| Formula | Space group | Case | Functional | Remark | Result | experiment |
|---|---|---|---|---|---|---|
| CdZn3S4 | Pmn21 | temperature: 600, bands: hse06, carriers: holes, doping: 19 | AMSET without the carriers' screening of phonons (r2SCAN's bands fitted to HSE06's, without spin-orbit coupling) | - | Seebeck coefficient calculated with AMSET at 600 K and a hole concentration of 10¹⁹ cm⁻³ 474 μV K⁻¹; AMSET-calculated p-type power factor maximized over carrier concentration at 600 K 11.2 μW/(cm K²); maximum p-type power factor along the best axis at 600 K from AMSET 12.2 μW/(cm K²); AMSET p-type PF_best/PF_worst at 600 K and the optimal doping for the best axis 1.2; peak p-type ZT at 600 K with an assumed lattice thermal conductivity 0.45 | - |
| monoclinic Cu2MgSiSe3S | Cm, monoclinic | bands: hse06, direction: fastest, kelvin: 300, field: 100, length: 50, height: 1.2 | ensemble Monte Carlo (on r2SCAN's valleys corrected by HSE06, with an input set by hand) | with an input chosen by hand | average electron transit velocity for the first 50 nm traveled in a 100 kV/cm field 2.44 10⁷ cm/s; Monte Carlo electron mobility along the field 790 cm2/V·s | - |
| rhombohedral Ni3InSnSe2(0001) surface | R-3m, rhombohedral | NSP calculation | r2SCAN+rVV10 | - | surface energy 0.7 J/m^2 | - |
| rhombohedral Ti3ON | R3c, rhombohedral | - | r2SCAN with the coupling to phonons | - | Sommerfeld coefficient γ (r2SCAN, SOC-corrected where applicable) 11.21 mJ/(mol K²) | - |
| tetragonal HfTaPd6 | P4/mmm, tetragonal | - | r²SCAN | - | theoretical band-gap energy 0.0 eV | - |
| alpha-V2O5 | Pmmn | - | HSEsol | - | E_f -2.4 eV/atom | formation enthalpy = -1551 kJ/mol (powder, 298 K, standard enthalpy quoted from the CRC Handbook) |
| tetragonal Sc2InAl(001) surface | P4/mmm, tetragonal | - | r²SCAN | - | surface energy 1.6 J/m^2 | - |
| Ca3MgO | Pm-3m | (310) surface | r²SCAN | - | vacuum work function 2.9 eV | - |
| zinc-blende InBi | - | - | r2SCAN with spin-orbit coupling | - | signed inversion gap at the r2SCAN level (positive if normal, negative if inverted) -2.12 eV | - |
| cubic Pt2Te | Fm-3m, cubic | - | r2SCAN+rVV10 | - | total magnetic moment per atom 0.0 μB per atom | - |
| rhombohedral Pb4SnTe5 | R-3m, rhombohedral | - | r2SCANh | - | theoretical smallest valence-to-conduction band separation at the same k-point 1.13 eV; crystallographic density Dx 7.69 g cm⁻³; energy relative to competing phases 3 meV atom⁻¹ | Pb0.8Sn0.2Te (alloy, Fm-3m): band gap = 0.21 eV (300 K, p-type, electrolyte contact, near-surface region, capacitance-voltage extrapolation) |
| CdAl4As4S | R3m | (11-23) surface | r²SCAN | may be polar | surface energy 0.9 J/m^2 | - |